First-principles data

formula  space group  case  functional  remark  result  observed
MoTeSe  Cm, #8  -  r²SCAN+rVV10  -  calculated band-gap energy 0.9 eV  -
AgP3O6  P2/m, #10  -  AM05  -  electron effective mass 1.76 m_e  -
silver aluminium diselenide  P-4m2, #115  -  r²SCAN0  -  calculated band-gap energy 2.8 eV  AgAlSe2 (chalcopyrite, I-42d): band gap = 2.55 eV
CaK2Cl4  C2/m, #12  +1% biaxial strain in the (010) plane  DFT-PBEsol  -  calculated smallest direct gap 5.046 eV  -
RhPb2  I4/mcm  on the lattice of RhSn2  DFT-PBEsol  -  electronic density of states near the Fermi level (within about 0.2 eV) 0.445 states/eV per atom  -
ordered AlP0.2Sb0.8  Imm2, #44  -  DFT-PBEsol  -  electron effective mass 0.40 m_e  -
BiGa2AsO8  Cmmm, #65  -  DFT-r2SCAN  -  formation energy -1.5 eV atom⁻¹  -
MgBa2Se3  Immm, #71  -  PET-MAD-S 1.6 (machine-learned potential)  -  cell volume per atom 31 Å^3/atom  -
ordered Sr0.5Ca0.5AlSiO4F  C2, #5  -  GW (G0W0@r²SCAN)  -  calculated smallest direct gap 8.186 eV  -
spinel dimagnesium silicate  -  -3.6% biaxial strain in the (001) plane  DFT-PBEsol  -  cell volume per atom 9 Å^3/atom  unstrained Mg2SiO4 (Fd-3m): volume = 9.36 Å³/atom (diffraction)
Cd2MgS2Te  P3m1, #156  at 6 GPa  DFT-PBEsol  -  calculated smallest direct gap 0.151 eV  -
AlIn2Y  P4/mmm, #123  -  PET-OMAD-S (machine-learned potential)  without LO-TO splitting  ω_max(Γ) 223 cm^-1  -
Hf2Pb3O7  I4/mmm, #139  -  revPBE0  -  calculated band-gap energy 3.8 eV  -
Ga2AlPN2  P3m1  -  RPA@r²SCAN  -  formation energy -0.5 eV atom⁻¹  -
ZnSnS2  R3m, #160  -  DFT (LDA)  -  hole effective mass m_h* harmonically averaged over directions 0.530 m_e  -
delta-tungsten mononitride  -  -1% biaxial strain in the (10-10) plane  SevenNet-0 (machine-learned potential)  -  minimum optical phonon frequency ω_min at the Γ point (imaginary modes negative) 325.7 cm^-1  -